wurtzite mercury telluride was studied in WC, where its average volume per atom equals 34.6 A^3/atom. In the lab, HgTe (F-43m) shows a volume of 33.50 Å³/atom (diffraction).
Au₂Ga₂S₃Se (R3m, No. 160) was studied in r2SCAN+D3(BJ), where its average volume per atom equals 23.7 A^3/atom.
Sr3V2O8 (R-3m) was studied in r2SCAN, where its average volume per atom equals 14.1 A^3/atom. In experiments on Sr3V2O8 (R-3m), the volume is 14.10 Å³/atom (diffraction).
Within r2SCAN, Rh5Ni3 (Cmmm) is found to have an average volume per atom of 12.8 A^3/atom.
Within rev-vdW-DF2, Ac₂SiI₂ (P3̄m1, No. 164) (-2% equibiaxial strain in (0001)) is found to have an average volume per atom of 39.8 A^3/atom.
VSn₄Te₁₀ (P3̄m1, No. 164) (ε_[112̄0] = -2%, uniaxial) was studied in rVV10, where its average volume per atom equals 31.7 A^3/atom.
strontium thioaluminate (I422, No. 97) was studied in PBEsol, where its average volume per atom equals 22.8 A^3/atom.
Within PBEsol, CaAg₂SnSSe₃ (P1, No. 1) is found to have an average volume per atom of 24.8 A^3/atom.
MnCo₃Ga₂ (P3̄m1, No. 164) was studied in PBEsol, where its average volume per atom equals 11.3 A^3/atom.
Within r2SCAN, Nb3Au2 (I4/mmm) (+1.5% uniaxial strain along [001]) is found to have an average volume per atom of 17.8 A^3/atom. Experimentally, unstrained Nb3Au2 (I4/mmm) has a volume of 17.34 Å³/atom (diffraction).
BaPb₂Hf₃O₉ (Cmmm, No. 65) was studied in r2SCAN, where its average volume per atom equals 14.1 A^3/atom.
Within MACE-MPA-0 (machine-learned potential), Cu₂HgGeOTe₃ (Cm, No. 8) is found to have an average volume per atom of 25.2 A^3/atom.